## face-centered cubic Co
PW91 results
volume: 11.0 Å³/atom
measured: volume 11.17 Å³/atom (diffraction)

## N-phase NaNbO3
MACE-MPA-0+D3(BJ) (machine-learned potential) results
volume: 12.3 Å³/atom
measured: volume 11.93 Å³/atom (84 K, diffraction)

## InAlPSb (space group No. 160), under biaxial strain of +3% in the (0001) plane
SevenNet-0 (machine-learned potential) results
volume: 28.4 Å³/atom

## Cr2AlNbSe6 (space group R3), +1.5% biaxial strain in the (0001) plane
PET-OMat-S (machine-learned potential) results
volume: 21.3 Å³/atom

## γ-CuI
PET-OMat-S (machine-learned potential) results
volume: 27.8 Å³/atom
measured: volume 29.08 Å³/atom (diffraction)

## TiNiSi4 (space group Amm2), at 4 GPa
MS2 results
volume: 12.8 Å³/atom

## MgSnN2 (space group No. 156)
PET-OMat-S (machine-learned potential) results
volume: 14.5 Å³/atom

## HfAgGa2 (space group No. 123), under biaxial strain of +3% in the (001) plane
SevenNet-0 (machine-learned potential) results
volume: 18.2 Å³/atom

## Ta2Ir3Cu3 (space group No. 115), at 15 gigapascals
DFT-PBE results
volume: 13.6 Å³/atom

## Fe2PtPd (space group No. 123)
DFT-PBE results
volume: 13.9 Å³/atom

## rhombohedral BiFeO3 (space group R3c), +3% biaxial strain in the (0001) plane
DFT-PBEsol results
volume: 12.5 Å³/atom
measured: unstrained BiFeO3 (R3c): volume 12.46 Å³/atom (298 K, diffraction)

## WMo2 (space group No. 164)
DFT-PBE results
volume: 15.9 Å³/atom

## TiMo5 (space group No. 123), +2% axial strain in the [100] direction
CHGNet 0.3.0 (machine-learned potential) results
volume: 15.9 Å³/atom

## Ce2SnPbO6 (space group No. 146)
DFT-r2SCAN results
remark: doubtful: this method may have relaxed the cell to another structure than the given one
volume: 17.6 Å³/atom

## ScInGa2O6 (space group No. 146)
DFT-PBEsol results
volume: 11.1 Å³/atom

## MgZn3O4 (space group No. 8)
DFT-PBE results
volume: 12.3 Å³/atom